| Formula | Space group | Case | Theory | Remark | Result | measured |
|---|---|---|---|---|---|---|
| beta-GaS | P63/mmc | +1.6% biaxial strain in the (0001) plane | PBE+D3(BJ) | - | cell parameter a 3.646 Å; length of lattice vector c 15.26 Å; crystallographic density D_x 3.849 g/cc; avg. NN distance r_NN 2.357 Å; shortest S–neighbor distance in the first coordination shell 2.357 Å; longest center-to-vertex distance in the S coordination polyhedron 2.357 Å | unstrained GaS (hexagonal, P63/mmc): density 3.75 g/cm³; unstrained GaS (α, hexagonal, P63/mmc): a = 3.59, c = 15.44 Å |
| MnCoNi6 | P4/mmm | - | PET-OMat-S (machine-learned potential) | - | formation enthalpy -0.05 eV atom⁻¹ | - |
| YSc3InN5 | Cm | - | DFT (PBEsol) | - | calculated minimum direct energy gap 1.230 eV | - |
| Fe5Co3 | Im-3m | - | WC | doubtful: it includes the strain energy of another functional's geometry | formation enthalpy -0.03 eV atom⁻¹ | - |
| VNCl | Cmmm | - | DFT-LDA | - | electronic density of states near the Fermi level (within about 0.2 eV) 0.499 states/eV per atom; spin polarisation of the electronic states near the Fermi level 52.20 %; largest atomic spin magnetic moment 0.774 Bohr magnetons | - |
| wurtzite cadmium monosulfide | - | +2.4% uniaxial strain along [0001] | DFT (PBEsol) | - | avg. transverse strain ε_T -0.761 % | - |
| cubic germanium(II) telluride | Fm3̄m | - | r2SCAN meta-GGA | - | atomic volume 26.6 A^3/atom | volume 27.16 Å³/atom (diffraction) |
| Mg6CdFeO8 | P4/mmm | -0.5% biaxial strain in the (001) plane | DFT (PBE) | - | net magnetic moment μ 0.25 Bohr magnetons per atom | - |
| rhombohedral copper(I) chromite | R3̄m | - | r2SCAN meta-GGA | not the ground state | calculated bandgap 1.62 eV | band gap 3.2 eV |
| α-Sn | Fd-3m | +0.5% biaxial strain in the (111) plane | RPBE | - | calculated bandgap 0.00 eV | unstrained Sn (α, Fd-3m): band gap 0.0 eV (0 K) |
| Cu3PdN | Pm-3m | - | SevenNet-l3i5 (machine-learned potential) | - | atomic volume 11.7 A^3/atom | - |
| rhombohedral Zn₅S₄Se | R3m | -2.25% uniaxial strain along [11-20] | Stillinger-Weber (force field) | - | atomic volume 20.3 A^3/atom | - |